Calculated properties

Experiment gives Cr3Si (Pm-3n) a volume of 11.81 Å³/atom (diffraction). Calculations on trichromium silicide (space group Fm-3m, No. 225) with DFT-r2SCAN (remark: doubtful) yield a cell volume per atom of 12 Å³/atom.
Experimentally, ZnP2 (P43212) has a volume of 19.82 Å³/atom (diffraction). Calculations on β-ZnP2 (space group P21/c) with SevenNet-0+D3(BJ) (machine-learned potential) yield a cell volume per atom of 19 Å³/atom.
With PW91, we obtain for AuCu3Sn4 (space group P2/m) a cell volume per atom of 21 Å³/atom.
Calculations on TaNbCN (space group P3m1, No. 156) with DFT-r2SCAN yield a cell volume per atom of 11 Å³/atom.
With GFN1-xTB (tight binding), we obtain for Ga3PAs2 (space group I-4m2, No. 119) a cell volume per atom of 23 Å³/atom.
Experiment gives unstrained MgSiO3 (R-3) a volume of 8.75 Å³/atom (diffraction). Calculations on akimotoite (magnesium metasilicate) (space group R-3, No. 148) (-1.5% biaxial strain in the (0001) plane) with MACE-MPA-0 (machine-learned potential) yield a cell volume per atom of 9 Å³/atom.
Calculations on Cd2AsCl (space group P3m1, No. 156) with MACE-MPA-0 (machine-learned potential) yield a cell volume per atom of 32 Å³/atom.
With SevenNet-l3i5 (machine-learned potential), we obtain for magnesium scandium niobium oxide (Mg4ScNbO8) (space group I-4, No. 82) a cell volume per atom of 14 Å³/atom.
With DFT-PBEsol, we obtain for Mg2SeS (space group P4/mmm, No. 123) a cell volume per atom of 19 Å³/atom.
In experiments on KBr (Fm-3m), the volume is 35.69 Å³/atom (diffraction). Calculations on B1 potassium bromide with DFT-PBEsol yield a cell volume per atom of 35 Å³/atom.
When Ni2CuSn (Fm-3m) is measured, the volume is 13.05 Å³/atom (diffraction). Calculations on Ni2CuSn intermetallic (space group F-43m, No. 216) with DFT-PBEsol yield a cell volume per atom of 13 Å³/atom.
Calculations on Ta2W2CN (space group P2/m, No. 10) (+0.75% uniaxial strain along [100]) with DFT-PBEsol yield a cell volume per atom of 13 Å³/atom.